When the (11-20) surface of CuAgBr2 (R3m) (8.1 Å film) is calculated with PBEsol, the electron affinity is 4.50 eV. We ran PBE on Al5P4As (11-20) (R3m, no. 160) (film thickness 3.9 Å) and found that its electron affinity is 3.74 eV. We ran PBEsol on the (010) surface of Na3AlGeSe (Ima2) (20.6 Å film) and found that its electron affinity is 2.18 eV. We ran PBE on β-Lu2Si2O7 (110) (film thickness 16.0 Å) and found that its electron affinity is 2.50 eV. When MgCdZn2S4 (11-20) (P3m1, no. 156) (film thickness 9.8 Å) is calculated with PBE, the electron affinity is 3.61 eV. We ran PBEsol on the (110) surface of MgV2O6 (C2/m) (13.0 Å film) and found that its electron affinity is 5.25 eV. We ran PBEsol on an atomically thin sheet of orthorhombic GeS (Pnma, no. 62) (1-layer slab) and found that its electron affinity is 3.44 eV. Experimentally, GeS (Pnma) has an electron affinity of 4.11 eV (photoemission ionisation energy minus band gap). When the (110) surface of half-Heusler ScNiSb (F-43m) (8.5 Å film) is calculated with PBE, the electron affinity is 3.71 eV. When the (010) surface of In5NP3As (Imm2) (4.1 Å film) is calculated with LDA, the electron affinity is 4.76 eV. We ran PBE on a sheet of 1T-HfSe2 (P-3m1) (1 layer) and found that its electron affinity is 4.93 eV. When α-quartz GeO2 (0001) (P3221, no. 154) (film thickness 5.7 Å) is calculated with PBE+D3, the electron affinity is 5.86 eV. We ran BLYP+D3 on GeSiC2 (11-20) (R3m, no. 160) (4.7 Å slab, dangling bonds saturated with H) and found that its electron affinity is 1.66 eV. We ran PW91 on a (110)-oriented surface of hafnon (HfSiO4) (film thickness 11.6 Å) and found that its electron affinity is 3.35 eV. When CuPt-ordered In2PAs (11-20) (film thickness 4.2 Å) is calculated with revPBE, the electron affinity is 3.37 eV. We ran r2SCAN on the (11-20) surface of R8 Sn (R-3) (12.7 Å film, hydrogen-capped) and found that its electron affinity is 4.20 eV. We ran PBE on the (010) surface of Ga2AlAs2Sb (Cm) (6.3 Å film) and found that its electron affinity is 4.73 eV. When NaSnS2 (11-20) (R-3m, no. 166) (film thickness 7.7 Å) is calculated with PBEsol, the electron affinity is 3.70 eV. We ran PBE0@PBE on an atomically thin sheet of Sn4Se5S3 (remark: doubtful) and found that its electron affinity is 4.90 eV. We ran r²SCAN+rVV10 on a (110)-oriented film of AlSb (thickness ~13 Å, P replacing the outermost Sb atoms) and found that its electron affinity is 4.30 eV. We ran r²SCAN+D3(BJ) on an atomically thin sheet of GeAsSe (Pnna, no. 52) (1-layer slab) and found that its electron affinity is 3.66 eV. We ran PBE on the (11-20) surface of Si3C (R3m) (3.4 Å film) and found that its electron affinity is 4.22 eV. We ran HSE06@PBE on Li2CaSiO4 (100) (I-42m, no. 121) (film thickness 7.6 Å) and found that its electron affinity is 2.85 eV. When the (010) surface of ScInS3 (Cm) (3.8 Å film) is calculated with PBE, the electron affinity is 4.23 eV. We ran LDA on wurtzite MgO (11-20) (film thickness 6.6 Å) and found that its electron affinity is 2.99 eV. Experimentally, MgO (Fm-3m) has an electron affinity of 1 eV.